Calculations on PtFe4O5 in P2/m with PBE+U yield a lattice parameter a of 4.368 Å, a unit-cell parameter b of 5.389 Å, a lattice parameter c of 11.11 Å and a β (conventional cell) of 101.0 deg.
With DFT (PBEsol), we obtain for CdZnTeSe in R3m a lattice parameter a of 4.300 Å, a lattice parameter c of 21.03 Å, a D$_{calc}$ of 5.688 g/cc, an average distance from each atom to its closest neighbor of 2.537 Å, a shortest Te–X distance (X in the first shell) of 2.630 Å and a longest Te–neighbour distance in the first coordination sphere of 2.803 Å.
Calculations on Li$_3$Mn$_6$O$_{13}$ in No. 12 with PBE+U yield a lattice parameter a of 14.33 Å, a unit-cell parameter b of 3.826 Å, a lattice parameter c of 9.141 Å and a β (conventional cell) of 100.3 deg.
When CoGe (C2/m) is measured, a = 11.65, b = 3.807, c = 4.945 Å (on the paper's own axes). When unstrained CoGe (Ni3Sn4 type, C2/m) is measured, the density is 8.24 g/cm³ (pycnometric). Calculations on monoclinic CoGe (ε$_{biax}$ = +1.6% in the (001) plane) with DFT-LDA yield a lattice parameter a of 11.62 Å, a unit-cell parameter b of 3.731 Å, a lattice parameter c of 4.776 Å, a D$_{calc}$ of 8.564 g/cc, an average distance from each atom to its closest neighbor of 2.358 Å and a shortest Co–X distance (X in the first shell) of 2.347 Å.
Calculations on MgMnSe$_2$ in No. 8 (ε$_{biax}$ = +1% in the (001) plane) with DFT (PBE) yield a lattice parameter a of 15.65 Å, a unit-cell parameter b of 4.276 Å, a lattice parameter c of 9.872 Å, a D$_{calc}$ of 3.706 g/cc, an average distance from each atom to its closest neighbor of 2.568 Å and a shortest Se–X distance (X in the first shell) of 2.545 Å.
As measured, Ca2Ta2O7 (Fd-3m) has a = 10.42 Å (pyrochlore). With DFT (PBE), we obtain for cubic pyrochlore Ca$_2$Ta$_2$O$_7$ a lattice parameter a of 10.53 Å, a D$_{calc}$ of 6.301 g/cc and an average distance from each atom to its closest neighbor of 2.069 Å.
With DFT (PBE), we obtain for Ca$_2$Hg$_3$Ge in No. 166 (+1% [11$\bar{2}$0] uniaxial strain) a lattice parameter a of 5.880 Å, a lattice parameter c of 15.12 Å, a D$_{calc}$ of 8.243 g/cc, an average distance from each atom to its closest neighbor of 3.117 Å, a shortest Ge–X distance (X in the first shell) of 3.040 Å and a longest Ge–neighbour distance in the first coordination sphere of 3.042 Å.
Experiment gives Al2SiO5 (P-1) a = 7.12, b = 7.848, c = 5.574 Å (single crystal, single-crystal X-ray diffraction, on the paper's own axes). Experiment gives unstrained Al2SiO5 (kyanite, P-1) a density of 3.68 g/cm³ (mean specific gravity of gem material). With r2SCAN meta-GGA, we obtain for kyanite (Al$_2$SiO$_5$) in No. 2 (-1.5% [001] uniaxial strain) a lattice parameter a of 5.590 Å, a unit-cell parameter b of 7.137 Å, a lattice parameter c of 7.732 Å, a D$_{calc}$ of 3.700 g/cc, an average distance from each atom to its closest neighbor of 1.710 Å and a shortest Si–X distance (X in the first shell) of 1.622 Å.
Calculations on MgCd$_2$S$_2$Se in No. 156 with DFT (PBE) yield a lattice parameter a of 4.211 Å, a lattice parameter c of 10.28 Å, a D$_{calc}$ of 4.128 g/cc and an average distance from each atom to its closest neighbor of 2.534 Å.
With DFT (PBEsol), we obtain for ordered Hf$_{0.25}$Ti$_{0.75}$O$_2$ in No. 65 (-0.75% [010] uniaxial strain) a lattice parameter a of 6.547 Å, a unit-cell parameter b of 6.545 Å, a lattice parameter c of 6.040 Å, a D$_{calc}$ of 5.776 g/cc, an average distance from each atom to its closest neighbor of 1.959 Å and a shortest Ti–X distance (X in the first shell) of 1.941 Å.
With DFT (PBE), we obtain for GeSi$_2$O$_6$ in No. 5 (ε$_{biax}$ = +3.6% in the (010) plane) a lattice parameter a of 9.119 Å, a unit-cell parameter b of 4.954 Å, a lattice parameter c of 5.787 Å, a D$_{calc}$ of 2.856 g/cc, an average distance from each atom to its closest neighbor of 1.658 Å and a shortest Si–X distance (X in the first shell) of 1.639 Å.
Calculations on Hg$_2$ZnTe$_3$ in No. 5 (ε$_{biax}$ = +1% in the (001) plane) with DFT (PBE) yield a lattice parameter a of 7.594 Å, a lattice parameter c of 10.30 Å, a D$_{calc}$ of 7.288 g/cc, an average distance from each atom to its closest neighbor of 2.713 Å, a shortest Zn–X distance (X in the first shell) of 2.693 Å and a longest Zn–neighbour distance in the first coordination sphere of 2.777 Å.